{"compound": "Y2CuPt", "space_group": "Fm-3m", "method": "PET-OMAD-S (machine-learned potential)", "volume per atom [A^3/atom]": 20}
{"compound": "ZrPd2Sn", "space_group": "P63/mmc", "method": "r²SCAN", "volume per atom [A^3/atom]": 19}
{"compound": "Pb6SSe3Te2", "space_group": "Pmm2", "method": "LDA", "volume per atom [A^3/atom]": 28}
{"compound": "Zr2Pd2LiAg", "space_group": "Amm2", "method": "BEEF-vdW", "volume per atom [A^3/atom]": 18}
{"compound": "TiRu7", "space_group": "Fm-3m", "method": "HSE06", "volume per atom [A^3/atom]": 13}
{"compound": "CuAuIn", "space_group": "Imma", "method": "HSE06", "volume per atom [A^3/atom]": 20}
{"compound": "NbRhSb", "space_group": "F-43m", "method": "PET-OMat-S (machine-learned potential)", "volume per atom [A^3/atom]": 20}
{"compound": "Pb2CdS3", "space_group": "Immm", "method": "PBEsol", "remark": "doubtful: it relaxed to a cell whose proportions differ from the given one's by over 8%", "volume per atom [A^3/atom]": 24}
{"compound": "PbHgS2", "space_group": "P3m1", "method": "PET-OMAD-S (machine-learned potential)", "volume per atom [A^3/atom]": 29}
{"compound": "Ge5C", "space_group": "P21", "method": "PBEsol", "volume per atom [A^3/atom]": 17}
{"compound": "Ti2Zn", "space_group": "P63/mmc", "method": "HISS", "remark": "doubtful: a missing or small moment may come from starting with too little spin, or none", "volume per atom [A^3/atom]": 16}
{"compound": "Cd2SeO", "space_group": "Cm", "method": "r²SCAN", "volume per atom [A^3/atom]": 21}
{"compound": "InGa5PSb5", "space_group": "Pmm2", "method": "PET-OMat-S (machine-learned potential)", "volume per atom [A^3/atom]": 29}
{"compound": "MnPdNi10", "space_group": "C2/m", "method": "r²SCAN", "volume per atom [A^3/atom]": 11}
{"compound": "KHS", "space_group": "P21/m", "method": "r²SCAN", "volume per atom [A^3/atom]": 23}
{"compound": "TaNb5N6", "space_group": "P-62m", "method": "HSEsol", "volume per atom [A^3/atom]": 10}
{"compound": "Mg2OsRuO8", "space_group": "P2", "method": "r²SCAN+rVV10", "volume per atom [A^3/atom]": 11}
{"compound": "BiAlO3", "space_group": "P4mm", "system": "at 20 GPa", "method": "r²SCAN", "volume per atom [A^3/atom]": 10}
{"compound": "InGa2BAs4", "space_group": "Pmm2", "method": "CAM-B3LYP", "volume per atom [A^3/atom]": 21}
{"compound": "omega-phase Nb", "system": "-1.5% uniaxial strain along [1-100]", "method": "HSEsol", "volume per atom [A^3/atom]": 18, "lab value": "unstrained Nb (Im-3m): volume = 18.56 Å³/atom (diffraction)"}
{"compound": "clausthalite (PbSe)", "system": "+2.4% biaxial strain in the (110) plane", "method": "HSE06", "volume per atom [A^3/atom]": 30, "lab value": "unstrained PbSe (Fm-3m): volume = 28.71 Å³/atom (diffraction)"}
{"compound": "Ti6PdIn", "space_group": "Pm-3", "method": "PBEsol", "volume per atom [A^3/atom]": 16}
{"compound": "Co4Pd", "space_group": "Immm", "method": "r²SCAN", "volume per atom [A^3/atom]": 12}
{"compound": "LuH2S2Cl", "space_group": "P21/m", "method": "PET-MAD-S 1.6 (machine-learned potential)", "volume per atom [A^3/atom]": 18}